r²SCAN predicts that BaSrPtI (P21/m, No. 11) has a formation energy from the elements of -1.34 eV per atom.
HSE06 predicts that HfW2C2 (Immm, No. 71) has a formation energy from the elements of -0.31 eV per atom.
SevenNet-0 (machine-learned potential) predicts that MgZn3STe3 (Pmm2) has a formation energy from the elements of -0.67 eV per atom.
r²SCAN gives LaScO2 (R-3m, No. 166) a formation energy from the elements of -3.06 eV per atom.
OFR2 gives Hf2NiAl3 (R-3m, No. 166) a formation energy from the elements of -0.56 eV per atom.
PET-MAD-S 1.6 (machine-learned potential) gives Cd7ZnS8 (P3m1, No. 156) a formation energy from the elements of -0.84 eV per atom.
PET-OMat-S (machine-learned potential) gives ZnSbTe (Pmn21, No. 31) a formation energy from the elements of -0.02 eV per atom.
PET-OMat-S (machine-learned potential) gives Cr2Co (Fd-3m, No. 227) a formation energy from the elements of 0.28 eV per atom.
PET-MAD-S 1.6 (machine-learned potential) gives IrRhZnGa (F-43m, No. 216) a formation energy from the elements of -0.56 eV per atom.
PET-MAD-S 1.6 (machine-learned potential) gives Rb3AgF4 (Immm, No. 71) a formation energy from the elements of -2.44 eV per atom.
mBEEF gives Cu2ZnSnSe3S (Cm, No. 8) (remark: doubtful: it includes the strain energy of another functional's geometry) a formation energy from the elements of -0.41 eV per atom.
PBEsol gives CdAlPSe (R3m) a formation energy from the elements of -0.53 eV per atom.
TPSS gives Ba3BeN2O (P4/mmm) (remark: doubtful: it includes the strain energy of another functional's geometry) a formation energy from the elements of -1.26 eV per atom.
BLYP+D3 predicts that Mg3HgO4 (Pmmm, No. 47) has a formation energy from the elements of -2.32 eV per atom.
MACE-MPA-0 (machine-learned potential) predicts that MnW3B8 (Fmmm, No. 69) (remark: not the ground state) has a formation energy from the elements of -0.18 eV per atom.
r²SCAN gives fluorite-type CoSi2 (Fm-3m) a formation energy from the elements of -0.41 eV per atom. As measured, it has a formation enthalpy of -24.6 kcal/mol (298 K).
PBEsol predicts that PtCu2Al4 (Cmmm) has a formation energy from the elements of -0.47 eV per atom.
optB86b-vdW predicts that AgNi4Sn (F-43m) has a formation energy from the elements of 0.01 eV per atom.
LDA gives K3SeO4H (P-43m, No. 215) a formation energy from the elements of -1.24 eV per atom.
r2SCAN+D3(BJ) gives CsPO3 (Immm, No. 71) (remark: doubtful: it includes the strain energy of another functional's geometry) a formation energy from the elements of -2.30 eV per atom. In the lab, CsPO3 (P21/c) shows a formation enthalpy of -1241 kJ/mol (298.15 K, National Bureau of Standards evaluation).
LDA gives Cd4SnTe5 (I4/mmm, No. 139) a formation energy from the elements of -0.26 eV per atom.
AM05 predicts that Ba2PtCu (Amm2, No. 38) has a formation energy from the elements of -0.34 eV per atom.
LDA gives Ta2W2Nb (I4mm) a formation energy from the elements of -0.09 eV per atom.
BEEF-vdW predicts that ZrRhPdAu (Pmmm, No. 47) has a formation energy from the elements of -0.68 eV per atom.